Simulation summary

At the AM05 level, MAB phase Mo2AlB2 (Cmmm, orthorhombic) (remark: doubtful: it includes the strain energy of another functional's geometry) shows a formation energy from the elements of -0.52 eV atom⁻¹.
At the DFT-PBE level, ZrSi3O8 (C2/m, monoclinic) shows a hole effective mass (harmonic mean over directions) of 1.620 m_0.
At the vdW-DF level, GeSb2SeTe3 (R3m, rhombohedral) (remark: doubtful: the gap is so narrow that the bands may be inverted) shows a hole effective mass (harmonic mean over directions) of 0.255 m_0.
According to DFT-r2SCAN, HGaO2 (Pa-3, cubic) has a calculated Eg^dir of 3.090 eV. Experimentally, HGaO2 (α, orthorhombic, Pnma) has an optical gap of 5.27 eV (direct allowed, sol-gel film on quartz annealed at 300 C, UV-VIS absorption).
At the MACE-MPA-0 (machine-learned potential) level, CoAgCu (P3m1, trigonal) (-3% (0001) biaxial strain) shows an average volume per atom of 13.3 Å^3/atom.
According to PET-OMat-S (machine-learned potential), MnPtTe2 (P-3m1) has a formation energy from the elements of -0.17 eV atom⁻¹.
At the HSE06@PBE level, Al3BN4 (P3m1, trigonal) (P = 6 GPa) shows a calculated Eg^dir of 6.296 eV.
According to DFT-r2SCAN, InAuS3 (C2/c, monoclinic) (+2.4% (100) biaxial strain) has a calculated Eg of 0.65 eV.
According to PBE+D3(BJ), SiC (P6_3/mmc, hexagonal) has an a of 3.085 angstrom, a unit-cell edge length c of 7.665 angstrom, a volumetric mass density of 2.107 g/cm3 and a mean nearest-neighbour (NN) spacing of 1.781 angstrom. In experiments on SiC (phase not stated), the density is 3.21 g/cm³ (platelets).
According to DFT (LDA), NiAs-type AlAs (P63/mmc) has an electronic density of states near the Fermi level (within about 0.2 eV) of 0.214 states/eV per atom and a mean Fermi speed of 6.410 10⁵ m/s.
According to DFT-r2SCAN, La2YScO6 (Amm2, orthorhombic) has a CBM effective mass of 1.04 m_0.
At the DFT-PBEsol level, KC (I41/acd) shows a volumetric mass density of 1.653 g/cm3, a mean nearest-neighbour (NN) spacing of 2.123 angstrom, an a of 7.548 angstrom, a unit-cell edge length c of 14.41 angstrom and a mean K-site bond distance (CN = 6) of 3.024 angstrom. Experiment gives KC (I41/acd) a density of 1.62 g/cm³ (X-ray) and a = 7.58, c = 14.69 Å.
According to DFT-PBE, HfGeN2 (C2/m, monoclinic) has an average volume per atom of 12.8 Å^3/atom.
According to PBE+U, V2InO5 (Pmmn, orthorhombic) has a net magnetization of 0.38 μ_B/atom.
According to DFT-PBEsol, spinel Sn3N4 (Fd-3m) has a calculated Eg of 0.49 eV. In the lab, Sn3N4 (Fd-3m) shows a band gap of 1.6 eV (powder, soft X-ray absorption and emission spectroscopy).
At the r2SCAN+D3(BJ)+SOC level, In3B5N8 (P3m1, trigonal) (remark: doubtful: it includes the strain energy of another functional's geometry) shows a formation energy from the elements of 0.12 eV atom⁻¹.
At the DFT-PBE level, an atomically thin sheet of InS shows a conduction band minimum below the vacuum level of 4.71 eV.
At the DFT-PBEsol level, sulvanite-type Cu3NbTe4 shows an average volume per atom of 25.2 Å^3/atom.
According to PET-OMat-S (machine-learned potential), rutile VO2 (P4_2/mnm, tetragonal) (remark: doubtful: it relaxed to a cell whose proportions differ from the given one's by over 8%; without LO-TO splitting) has a highest optical phonon frequency at Γ of 768 1/cm. In experiments on VO2 (low-temperature phase, P21/c), the highest zone-centre phonon is 710 cm⁻¹ (infrared-active, E perpendicular to a_m, infrared spectroscopy).
According to DFT-PBE, BaSrHf2O6 (P4/mmm, tetragonal) (uniaxially strained by +1% along [110]) (remark: doubtful) has a hole effective mass (harmonic mean over directions) of 1.298 m_0.
According to DFT-r2SCAN, YAlGa6N8 (C2/m, monoclinic) (remark: doubtful) has a formation energy from the elements of -0.47 eV atom⁻¹.
According to DFT-HSE06, SnZnTeSe (R3m) has a calculated Eg^dir of 0.623 eV.
At the MACE-MPA-0 (machine-learned potential) level, TiW (Pm-3m, cubic) shows an average volume per atom of 15.9 Å^3/atom.
At the DFT-PBEsol level, C15 ScAl2 (Fd-3m) shows an average volume per atom of 17.8 Å^3/atom.